First-principles data

DFT-r2SCAN gives LiSr4Pd3H12 [P4/mmm] a mean atomic volume of 11.2 Å3/atom. r2SCAN+rVV10 gives Rb2SnBr4 [Cmce, no. 64] a mean atomic volume of 39.2 Å3/atom. r2SCAN+rVV10 predicts that copper monotelluride [P6_3/mmc, no. 194] has a mean atomic volume of 20.2 Å3/atom. As measured, CuTe (Pmmn) has a volume of 22.45 Å³/atom (diffraction). DFT-PBEsol predicts that CaAl2C2 [P-3m1, no. 164] has a mean atomic volume of 12.8 Å3/atom. r2SCAN+rVV10 gives KMgH2F [P4/mmm, no. 123] a mean atomic volume of 12.5 Å3/atom. r2SCAN+rVV10 gives CsGeBr2Cl [Cmc2_1, no. 36] a mean atomic volume of 34.1 Å3/atom. r2SCAN+rVV10 predicts that Tl2Ba3I8 [P1, no. 1] has a mean atomic volume of 43.1 Å3/atom. r2SCAN+rVV10 predicts that silver iodide [Cmcm, no. 63] has a mean atomic volume of 28.5 Å3/atom. Experimentally, AgI (P6mm) has a volume of 34.45 Å³/atom (diffraction). DFT-r2SCAN gives RaSr4 [I4/m, no. 87] a mean atomic volume of 59.9 Å3/atom. DFT-r2SCAN predicts that Li2MgSi [R-3m, no. 166] has a mean atomic volume of 16.1 Å3/atom. DFT-r2SCAN gives Ba4Ti3Si3O16 [Pc, no. 7] a mean atomic volume of 15.1 Å3/atom. DFT-r2SCAN gives CeCoIrSi2 [I-4m2, no. 119] a mean atomic volume of 16.3 Å3/atom. DFT-r2SCAN predicts that Tl2SrF4 [P-3m1] has a mean atomic volume of 20.9 Å3/atom. DFT-r2SCAN predicts that CaCoH3 [Pm-3m, no. 221] has a mean atomic volume of 8.8 Å3/atom. r2SCAN+rVV10 predicts that LaAcBr4F2 [P-6m2] has a mean atomic volume of 27.8 Å3/atom. DFT-r2SCAN predicts that LiRh2Sn [F-43m, no. 216] has a mean atomic volume of 15.0 Å3/atom.